DFT results

Calculations on LiBeAsO4 in I-4 with r²SCAN yield a cell volume per atom of 10.6 Å^3/atom.
Calculations on BaAg(CO3)2 in C2/c with r²SCAN yield a cell volume per atom of 12.9 Å^3/atom.
Calculations on tetragonal Au<sub>3</sub>NiHf<sub>2</sub> in P4mm with r²SCAN yield a cell volume per atom of 17.3 Å^3/atom.
Calculations on GaMo4Te4S4 in F-43m with r²SCAN yield a cell volume per atom of 23.3 Å^3/atom.
With r2SCAN+U, we obtain for tetragonal V<sub>2</sub>SbO<sub>6</sub> in P4<sub>2</sub>nm a cell volume per atom of 10.6 Å^3/atom.
Calculations on monoclinic C<sub>8</sub>H<sub>5</sub>FeNO<sub>2</sub>S in P2<sub>1</sub>/m with r2SCAN+rVV10 yield a cell volume per atom of 11.8 Å^3/atom. Experimentally, C8H5FeNO2S (P21/m) has a volume of 12.27 Å³/atom (100 K, diffraction).
Calculations on FeRhIr in P3m1 with r²SCAN yield a cell volume per atom of 13.5 Å^3/atom.
With r2SCAN+rVV10, we obtain for orthorhombic TcCs<sub>5</sub>O<sub>4</sub>F<sub>2</sub> in Amm2 a cell volume per atom of 25.3 Å^3/atom.
Calculations on orthorhombic Co<sub>3</sub>Mn in Immm with r²SCAN yield a cell volume per atom of 11.6 Å^3/atom.
With r²SCAN, we obtain for In3Sn4Bi in Pmn21 a cell volume per atom of 28.6 Å^3/atom.
Calculations on NaBeGaCl4 in P21/m with r²SCAN yield a cell volume per atom of 23.7 Å^3/atom.
Calculations on trigonal UBaCsCl<sub>6</sub> in P-31c with r2SCAN+U yield a cell volume per atom of 41.4 Å^3/atom.
With r²SCAN, we obtain for MgPd5Te in P4/mmm a cell volume per atom of 17.0 Å^3/atom.
With r2SCAN+rVV10, we obtain for C38H30N2O2 in P-1 a cell volume per atom of 9.4 Å^3/atom.
With r²SCAN, we obtain for cubic ZnPdRhY in F-43m a cell volume per atom of 17.0 Å^3/atom.
Calculations on monoclinic MgCl<sub>2</sub>·10H<sub>2</sub>O in C2/m with r2SCAN+rVV10 yield a cell volume per atom of 8.3 Å^3/atom.